DFT results

crystal; space group; case; functional; remark; result; expt.
α′-Ag3In; Pm-3m; -1% biaxial strain in the (001) plane; r²SCAN; doubtful: the k-mesh, or the interpolation on it, may be too coarse; "energy relative to the unstrained structure -0.984 meV per atom; direction-averaged in-plane stress σ_ip (positive for tension) 0.182 GPa"; -
SrAgP; P6₃/mmc; -; PET-OMAD-S (machine-learned potential); -; "c44 33.76 GPa; ν (Hill average) 0.232; longitudinal sound speed in the polycrystalline material 4.489 km s⁻¹; polycrystalline transverse sound velocity 2.652 km s⁻¹; θ_D from the mean sound velocity 309.8 K"; -
In₂AlN₃; P-3m1; shear strain of +3% between the [0001] and [11-20] directions; HSE06@PBE; -; calculated E_gap 2.2 eV; -
rhombohedral aluminum carbide; R-3m; [0001] axis strained uniaxially by +0.8%; PET-MAD-S 1.6 (machine-learned potential); -; average volume per atom 12 A^3/atom; unstrained Al4C3 (R-3m): volume 11.42 Å³/atom (diffraction)
rock-salt scandium antimonide; Fm-3m; P = 3 GPa; GGA-PBEsol; -; "N(E) within ~0.2 eV of E_F 0.186 states/eV per atom; average electron speed at the Fermi level 7.126 10⁵ m/s; Hill shear modulus 39.78 GPa; VRH Young's modulus 103.0 GPa; c11 199.0 GPa; c12 26.11 GPa"; -
B2NP; P3m1; +1.5% biaxial strain in the (0001) plane; GFN1-xTB (tight binding); -; average volume per atom 9 A^3/atom; -
cubic cadmium selenide; F-43m; P = 3 GPa; GGA-PBEsol; -; "lattice thermal conductivity at 300 K, averaged over x, y and z 4.917 W m⁻¹ K⁻¹; Tr(κ_L)/3 at 300 K with zero isotopic mass variance 5.052 W m⁻¹ K⁻¹"; CdSe (wurtzite, P63mc) at ambient pressure: thermal conductivity 6.2 W/(m K) (single crystal)
YGaN₂; P-4m2; -0.75% (110) biaxial strain; LAK; -; m_e* 0.24 mₑ; -